DFT results

optB86b-vdW run on bcc vanadium finished: elastic stiffness constant C33 = 276 GPa, elastic stiffness constant C44 = 15.4 GPa, elastic stiffness constant C66 = 15.4 GPa; vs measured: C44 = 43.2 GPa (bcc, 298 K)
DFT (PBEsol) run on manganese tetraboride (P21/c, #14) finished: elastic stiffness constant C33 = 558 GPa, elastic stiffness constant C44 = 247 GPa, elastic stiffness constant C66 = 244 GPa
vdW-DF-cx run on L12 CoPt3 finished: elastic stiffness constant C33 = 337 GPa, elastic stiffness constant C44 = 130 GPa, elastic stiffness constant C66 = 130 GPa; vs measured: C44 = 102 GPa (L12 ordered (Cu3Au type), single crystal, 300 K, inelastic neutron scattering)
BLYP run on AlC3Ta4 MAX phase finished: elastic stiffness constant C33 = 379 GPa, elastic stiffness constant C44 = 116 GPa, elastic stiffness constant C66 = 146 GPa
PBE+U run on scheelite-type calcium molybdate (I41/a, #88) finished: elastic stiffness constant C33 = 111 GPa, elastic stiffness constant C44 = 30.0 GPa, elastic stiffness constant C66 = 37.0 GPa; vs measured: C33 = 127 GPa (powellite, single crystal, 298 K), C44 = 36.9 GPa (tetragonal 4/m, single crystal), C66 = 45.1 GPa (single crystal)
vdW-DF3-opt2 run on wolframite InTaO4 (P2/c) finished: elastic stiffness constant C33 = 290 GPa, elastic stiffness constant C44 = 74.6 GPa, elastic stiffness constant C66 = 71.5 GPa
HSE06 hybrid DFT run on orthorhombic OsB2 (Pmmn) finished: elastic stiffness constant C33 = 822 GPa, elastic stiffness constant C44 = 216 GPa, elastic stiffness constant C66 = 213 GPa
B3LYP run on rutile manganese difluoride finished: elastic stiffness constant C33 = 163 GPa, elastic stiffness constant C44 = 29.6 GPa, elastic stiffness constant C66 = 67.9 GPa; vs measured: C33 = 165.3 GPa (295 K, average of earlier room-temperature measurements), C44 = 31.85 GPa (rutile, single crystal, 300 K, ultrasonic velocity), C66 = 69.7 GPa (295 K, average of earlier room-temperature measurements)
vdW-DF-cx run on intermetallic Ni3Sn4 (C2/m, #12) finished: elastic stiffness constant C33 = 182 GPa, elastic stiffness constant C44 = 67.1 GPa, elastic stiffness constant C66 = 50.6 GPa
r²SCAN+D3 run on rock-salt RbBr (Fm-3m) finished: elastic stiffness constant C33 = 38.7 GPa, elastic stiffness constant C44 = 3.7 GPa, elastic stiffness constant C66 = 3.7 GPa; vs measured: C44 = 3.8 GPa (cubic, single crystal, 300 K)
vdW-DF2 run on rock-salt RbF (Fm-3m) finished: elastic stiffness constant C33 = 63.1 GPa, elastic stiffness constant C44 = 10.3 GPa, elastic stiffness constant C66 = 10.3 GPa; vs measured: C44 = 9.3 GPa (NaCl type, single crystal, 298 K)
RPBE run on Ba4Ru3O10 (Cmce) finished: elastic stiffness constant C33 = 111 GPa, elastic stiffness constant C44 = 43.2 GPa, elastic stiffness constant C66 = 30.8 GPa
B3LYP run on ZrSiS (P4/nmm) finished: elastic stiffness constant C33 = 188 GPa, elastic stiffness constant C44 = 84.1 GPa, elastic stiffness constant C66 = 105 GPa
revPBE+D3 run on hexagonal tungsten carbide finished: elastic stiffness constant C33 = 993 GPa, elastic stiffness constant C44 = 328 GPa, elastic stiffness constant C66 = 249 GPa; vs measured: C33 = 972 GPa (single crystal, ultrasonic pulse-echo), C44 = 328 GPa (single crystal, ultrasonic pulse-echo)
BLYP run on wurtzite GaN (P63mc) finished: elastic stiffness constant C33 = 339 GPa, elastic stiffness constant C44 = 90.3 GPa, elastic stiffness constant C66 = 107 GPa; vs measured: C33 = 398 GPa (wurtzite, single crystal, bulk), C44 = 101 GPa (wurtzite), C66 = 123 GPa (give or take 10)
PBE+D3 run on uvarovite garnet Ca3Cr2O12Si3 finished: elastic stiffness constant C33 = 289 GPa, elastic stiffness constant C44 = 79.1 GPa, elastic stiffness constant C66 = 79.1 GPa; vs measured: C44 = 84 GPa (uvarovite, garnet, single crystal, 298 K)
AM05 run on dicalcium nitride (R-3m, #166) finished: elastic stiffness constant C33 = 56.6 GPa, elastic stiffness constant C44 = 3.5 GPa, elastic stiffness constant C66 = 37.5 GPa
optB88-vdW run on cesium tetrachlorocuprate(II) (Pnma, #62) finished: elastic stiffness constant C33 = 28.7 GPa, elastic stiffness constant C44 = 1.9 GPa, elastic stiffness constant C66 = 4.2 GPa
PBE0 run on B2 thallous chloride finished: elastic stiffness constant C33 = 42.6 GPa, elastic stiffness constant C44 = 6.4 GPa, elastic stiffness constant C66 = 6.4 GPa; vs measured: C44 = 7.69 GPa (cubic, single crystal, 298 K)
revTPSS run on wurtzite beryllia (P63mc, #186) finished: elastic stiffness constant C33 = 472 GPa, elastic stiffness constant C44 = 136 GPa, elastic stiffness constant C66 = 158 GPa; vs measured: C33 = 494 GPa (bromellite), C44 = 147.7 GPa (bromellite, single crystal), C66 = 152 GPa (single crystal)
PBE+D3 run on H4Mg10O18Si3 (Pnn2, #34) finished: elastic stiffness constant C33 = 275 GPa, elastic stiffness constant C44 = 87.6 GPa, elastic stiffness constant C66 = 87.2 GPa
OFR2 run on rock-salt NbC (Fm-3m) finished: elastic stiffness constant C33 = 677 GPa, elastic stiffness constant C44 = 174 GPa, elastic stiffness constant C66 = 174 GPa; vs measured: C44 = 150 GPa (rock salt, single crystal)
vdW-DF-cx run on cobalt dibromide (P-3m1, #164) finished: elastic stiffness constant C33 = 26.4 GPa, elastic stiffness constant C44 = 7.5 GPa, elastic stiffness constant C66 = 12.4 GPa
r²SCAN0 run on geikielite (magnesium metatitanate) (R-3, #148) finished: elastic stiffness constant C33 = 304 GPa, elastic stiffness constant C44 = 92.1 GPa, elastic stiffness constant C66 = 108 GPa
DFT-LDA run on zinc-blende GaSb (F-43m) finished: elastic stiffness constant C33 = 86.6 GPa, elastic stiffness constant C44 = 42.5 GPa, elastic stiffness constant C66 = 42.5 GPa; vs measured: C44 = 43.16 GPa (single crystal, 298 K)
HSEsol run on rock-salt CsH (Fm-3m) finished: elastic stiffness constant C33 = 26.7 GPa, elastic stiffness constant C44 = 5.5 GPa, elastic stiffness constant C66 = 5.5 GPa
rVV10 run on cubic rubidium tetrahydroborate (F-43m, #216) finished: elastic stiffness constant C33 = 40.7 GPa, elastic stiffness constant C44 = 5.2 GPa, elastic stiffness constant C66 = 5.2 GPa
RPBE run on hcp holmium finished: elastic stiffness constant C33 = 81.3 GPa, elastic stiffness constant C44 = 26.6 GPa, elastic stiffness constant C66 = 27.1 GPa; vs measured: C33 = 79.6 GPa (295 K, measured values compiled by Hearmon), C44 = 26.1 GPa (hcp, 300 K)
BEEF-vdW run on Ba (Im-3m) finished: elastic stiffness constant C33 = 11.9 GPa, elastic stiffness constant C44 = 10.3 GPa, elastic stiffness constant C66 = 10.3 GPa; vs measured: C44 = 9.5 GPa (single crystal)
optB86b-vdW run on eta-Ni3Ti (P63/mmc, #194) finished: elastic stiffness constant C33 = 382 GPa, elastic stiffness constant C44 = 88.7 GPa, elastic stiffness constant C66 = 107 GPa
AM05 run on diiron arsenide (P4/nmm, #129) finished: elastic stiffness constant C33 = 349 GPa, elastic stiffness constant C44 = 26.4 GPa, elastic stiffness constant C66 = 77.1 GPa
DFT-LDA run on rock-salt CaSe (Fm-3m) finished: elastic stiffness constant C33 = 133 GPa, elastic stiffness constant C44 = 28.8 GPa, elastic stiffness constant C66 = 28.8 GPa